r2SCAN+rVV10 gives BaIr2Si2 (space group P21/c) a magnetic moment of 0.00 μB/atom.
r2SCAN+rVV10 gives orthorhombic Th6O3N3Te8 (space group Amm2) a ρ_calc of 8.84 g/cm³, a formation energy with respect to competing phases of 64 meV/atom, a cohesive energy per atom of 6.10 eV/atom and a DOS at the Fermi level of 0.30 per eV per atom.
r2SCAN+rVV10 gives Rb2Tl8S5 (space group I422) a bulk modulus B_0 of 22 GPa.
r2SCAN predicts that perovskite YMnO3 has a largest site-resolved magnetic moment of 3.23 Bohr magnetons, a μ_0M of 0.00 T and a FM stabilisation energy against the most favourable competing order of -6 meV per magnetic atom. Experiment gives it an ordered moment of 3.89 μB (for Mn, 1.7 K, neutron powder diffraction). Experiment gives YMnO3 (hexagonal, P63cm) a saturation moment per atom of 0.04 μB (in a saturating field, average per Mn over oxygen-deficient strained film on Al2O3 with coexisting ferromagnetic and antiferromagnetic regions, SQUID magnetometry).
r2SCANh gives alpha-ZnAl2S4 a magnetic moment of 0.00 μB/atom.
r2SCAN predicts that hexagonal CaY2Be3Si3 (space group P-62m) has a ρ_calc of 3.37 g/cm³, a formation energy with respect to competing phases of 23 meV/atom, a cohesive energy per atom of 4.56 eV/atom and a DOS at the Fermi level of 0.35 per eV per atom.
r2SCAN+rVV10 gives triclinic NiSe6Cl2 (space group P-1) a ρ_calc of 4.44 g/cm³, a formation energy with respect to competing phases of 108 meV/atom and a cohesive energy per atom of 2.91 eV/atom.
r2SCAN+rVV10 predicts that monoclinic Mn(NH3)S (space group P21/m) has a volume of 13.2 Å3/atom.
r2SCAN+rVV10 gives MnRuCl6 (space group C2/c) a ρ_calc of 3.37 g/cm³, a formation energy with respect to competing phases of -16 meV/atom and a cohesive energy per atom of 3.39 eV/atom.
r2SCAN with independent particles and HSE06's gap, where absorption reaches 1 per μm predicts that orthorhombic CaAgP (space group Pnma) (gap: HSE06, wavelength: 589, thickness: 500) has a photon energy at which the absorption coefficient reaches 1 μm⁻¹ of 1.41 eV.
r2SCAN+U predicts that monoclinic NiFe2O4 (space group C2) has a ρ_calc of 5.31 g/cm³ and a formation energy with respect to competing phases of 77 meV/atom. Experimentally, NiFe2O4 (spinel, Fd-3m) has a density of 5.38 g/cm³ (298 K).
r2SCAN predicts that orthorhombic Ti5W3B4N4 (space group Pmm2) has a volume of 10.0 Å3/atom.
PBE gives tetragonal KNbAs2 (space group I-42d) a magnetic moment of 0.00 μB/atom.
r2SCAN gives orthorhombic GdCoSi2 (space group Cmcm) a bulk modulus B_0 of 128 GPa.
r2SCAN gives trigonal Li4Mg3GeAs2 (space group P3m1) a volume of 18.3 Å3/atom.
r2SCAN gives hexagonal Ba3Rh2CuAs3 (space group P-62m) a largest site-resolved magnetic moment of 0.20 Bohr magnetons, a μ_0M of 0.00 T, a magnitude of the spin polarization at the Fermi level of 0.0 % and a FM stabilisation energy against the most favourable competing order of -1.7 meV per magnetic atom.
r2SCAN gives orthorhombic SrPdSb (space group Pnma) a volume of 24.9 Å3/atom.
r2SCAN predicts that 3R-ZrCl2 has a volume of 22.6 Å3/atom. In the lab, ZrCl2 (R3m) shows a volume of 21.33 Å³/atom (diffraction).
r2SCAN gives orthorhombic RbOH (space group P212121) a ρ_calc of 3.60 g/cm³, a formation energy with respect to competing phases of -191 meV/atom and a cohesive energy per atom of 3.38 eV/atom. When RbOH (P21/m) is measured, the density is 3.2 g/cm³ (298 K).
r2SCAN+U predicts that monoclinic CoFeF6 (space group P21/c) has a ρ_calc of 3.73 g/cm³ and a formation energy with respect to competing phases of 3 meV/atom.
r2SCAN+rVV10 gives monoclinic Hg3Rh2S6 (space group C2/m) a formation energy from the elements of -0.29 eV/atom.
r2SCAN gives orthorhombic Ba2AuTl (space group Cmcm) a ρ_calc of 8.00 g/cm³, a formation energy with respect to competing phases of 175 meV/atom, a cohesive energy per atom of 2.88 eV/atom and a DOS at the Fermi level of 0.59 per eV per atom.
HSE06 predicts that orthorhombic CaBe2O3 (space group Cmc21) has a volume of 9.1 Å3/atom.
r2SCAN gives monoclinic K5NiOTe2 (space group P21) a calculated minimum vertical gap between the valence and conduction bands of 0.67 eV.